[r2SCAN meta-GGA] CaSc3CO3 in I4132: formation energy = -2.72 eV atom⁻¹
[r2SCAN meta-GGA] Bi2Ta8O7 in I4/mmm, tetragonal: formation energy = -1.70 eV atom⁻¹
[r2SCAN+rVV10] Pt2AuIn3Sn3 in P3m1: formation energy = -0.44 eV atom⁻¹
[r2SCAN meta-GGA] Hg3BeS4 in I-42m: formation energy = -0.44 eV atom⁻¹
[HSE06 hybrid DFT] K3Na2LiAsP17 in P1, triclinic: formation energy = -0.35 eV atom⁻¹
[r2SCAN meta-GGA] K3Ga3Sn12Ge8 in Pm-3n, cubic: formation energy = -0.14 eV atom⁻¹
[r2SCAN meta-GGA] LiTa2N3 in P6_3/mcm, hexagonal: formation energy = -1.35 eV atom⁻¹
[HSE06+D3] wurtzite ZnS in P63mc: formation energy = -0.96 eV atom⁻¹ [experimental value: ZnS (β, F-43m): formation enthalpy = -1.05 eV/atom]
[r2SCAN+rVV10] Y3ZrO6 in R-3, rhombohedral: formation energy = -3.73 eV atom⁻¹
[r2SCAN meta-GGA] CaMnSiS4 in P21: formation energy = -1.33 eV atom⁻¹
[r2SCAN meta-GGA] Sn4Sb in C2/m: formation energy = 0.11 eV atom⁻¹
[DFT (PBEsol)] diphosphorus pentoxide in C2/c, monoclinic: formation energy = -2.00 eV atom⁻¹ [experimental value: P4O10 (hexagonal, R3c): formation enthalpy = -2984 kJ/mol (298 K)]
[r2SCAN meta-GGA] rocksalt lutetium nitride: formation energy = -2.07 eV atom⁻¹ [experimental value: formation enthalpy = -72.2 kcal/mol (NaCl type)]
[r2SCAN+U+rVV10] TaVO5 in Cc: formation energy = -2.70 eV atom⁻¹
[r2SCAN meta-GGA] Y3In3Sb2O14 in C2/m, monoclinic: formation energy = -2.51 eV atom⁻¹
[r2SCAN meta-GGA] Cd2Hf(CN2)N2 in P-3m1, trigonal: formation energy = -0.39 eV atom⁻¹
[r2SCAN+D4] germanium diiodide in P6_3/mmc, hexagonal: formation energy = -0.18 eV atom⁻¹ [experimental value: GeI2 (P-3m1): formation enthalpy = -77.83 kJ/mol (powder, 298 K, solution calorimetry)]
[r2SCAN+U] Sr2AgCu2V3O12 in I4_1/a, tetragonal: formation energy = -2.19 eV atom⁻¹
[r2SCAN meta-GGA] Ir2Al3 in Immm, orthorhombic: formation energy = -0.89 eV atom⁻¹
[r2SCAN meta-GGA] Tb2BeAl2B7 in Amm2: formation energy = -0.49 eV atom⁻¹
[r2SCAN meta-GGA] In2Ga2AsP3 in C2: formation energy = -0.43 eV atom⁻¹
[r2SCAN+rVV10] Cd2InSbTe2 in Pmn2_1, orthorhombic: formation energy = -0.40 eV atom⁻¹
[HSE06 hybrid DFT] PbTi3O7 in Cm, monoclinic: formation energy = -2.76 eV atom⁻¹
[r2SCAN+rVV10] BiInGe2Te6 in R3, rhombohedral: formation energy = -0.23 eV atom⁻¹